Simulation summary

| crystal | symmetry | system | method | calculated direct band gap [eV] | expt. |
|---|---|---|---|---|---|
| inverse spinel MgIn$_2$S$_4$ | Imma | structure from r2SCAN relaxation | DD-r2SCANH with spin-orbit coupling | 2.44 | - |
| zinc-blende ZnSe | F-43m | - | HSEsol | 2.35 | band gap 2.67 eV (zincblende) |
| Cs2ZnGe3Se8 | P212121 | on the r2SCAN+rVV10 structure | r2SCAN0 | 3.19 | band gap 2.31 eV (orthorhombic) |
| Sr-åkermanite (Sr$_2$MgSi$_2$O$_7$) | - | - | r2SCAN0 | 7.79 | - |
| B20 RuGe | P2$_1$3 | - | HSE06+D3 | 0.72 | band gap 0.15 eV (B20 cubic, ceramic, electrical resistivity) |
| orthorhombic Ba$_2$SiO$_4$ | - | structure from r2SCAN relaxation | HSE06 with spin-orbit coupling | 6.42 | - |
| half-Heusler ZrNiSn | - | - | BEEF-vdW | 0.89 | smallest direct gap 1.0 eV (half-Heusler, single crystal, optical reflectivity with Kramers-Kronig analysis) |
| B1 SmTe | - | explicit 4f valence electrons | PBE0 | 1.49 | band gap 0.63 eV |
| defect chalcopyrite CdGa$_2$S$_4$ | - | structure from r2SCAN relaxation | mBJ | 3.50 | smallest direct gap 3.25 eV (thiogallate, 300 K, forbidden transition, optical) |
| B2 Cs1 Nb1 O6 | Pmn2$_1$ | - | optB88-vdW | 3.41 | - |
| rhombohedral CrBr$_3$ | - | - | optB88-vdW | 1.45 | optical gap 1.48 eV (1.6 K, photoluminescence) |
| I5 Nb1 | P$\bar{1}$ | - | DFT-HSE06 | 1.79 | - |